Calculated properties

Q: What does DFT-PBEsol give for Rb2GeF4Br2 [I4/mmm] ((100) in-plane biaxial strain of +2.25%, no out-of-plane cell relaxation)?
A: The E(ε) − E(0) is 2.548 meV/atom and the average in-plane normal stress (+ tensile, − compressive) is 0.688 GPa.

Task: estimate the PET-MAD-S 1.6 (machine-learned potential) result for AgCuIn [I4mm].
Answer: bulk modulus B0 90 GPa

Task: estimate the hybrid DFT (HSE06) result for CdSnSiO5 [C2/c] (under 4 GPa pressure).
Answer: lowest optical phonon frequency at Γ (imaginary shown as negative) 21.37 cm-1

Q: What does r2SCAN+SOC give for RuGe2 [I4/mcm]?
A: The volume is 15.5 Å³/atom.

Task: estimate the MACE-MPA-0 (machine-learned potential) result for Cu2NiSiO4 [P2/m] (+0.8% [001] uniaxial strain).
Answer: volume 10.6 Å³/atom

Q: What does DFT-PBEsol give for LiCo2IO6 [R3]?
A: The calculated band gap is 0.29 eV.

Task: estimate the DFT (r2SCAN) result for Mg2Sr [Fd-3m].
Answer: volume 31.3 Å³/atom
In the lab, Mg2Sr (P63/mmc) shows a volume of 31.40 Å³/atom (diffraction).

Q: What does PET-MAD-S 1.6 (machine-learned potential) give for hexagonal TiB2?
A: The formation energy per atom is -1.12 eV/atom.
Experiment gives it a formation enthalpy of -71 kcal/mol (C32, hexagonal).

Task: estimate the r2SCAN+D3(BJ) result for ordered SnS1.5Se0.5 [P-1].
Answer: volume 24.2 Å³/atom

Q: What does rVV10 give for ordered Hf0.75Zr0.25Se2 [P-3m1] (under 4 GPa pressure)?
A: The lowest optical phonon frequency at Γ (imaginary shown as negative) is 22.82 cm-1.

Q: What does hybrid DFT (HSE06) give for ordered Mg0.5Hg0.5Te [Pmn2_1]?
A: The formation energy per atom is -0.58 eV/atom.

Q: What does BEEF-vdW give for HfZrTa2N2 [Imma]?
A: The calculated band gap is 0.00 eV.

Q: What does AM05 give for Zr3ZnAl2 [P4/mmm]?
A: The formation energy per atom is -0.39 eV/atom.

Task: estimate the DFT-PBEsol result for LiAcPH [P4/nmm].
Answer: elastic-constant Debye temperature TD 307.8 K

Q: What does DFT-PBEsol give for PtNi3O6 [R3] (biaxial ε∥ = +2%, (0001) plane)?
A: The magnetic moment per atom is 0.00 μB per atom.

Task: estimate the r2SCAN+SOC result for Sc2GaP [R-3m].
Answer: DOS near EF (about ±0.2 eV) 0.398 states/eV per atom and average band velocity magnitude at EF 5.735 10⁵ m/s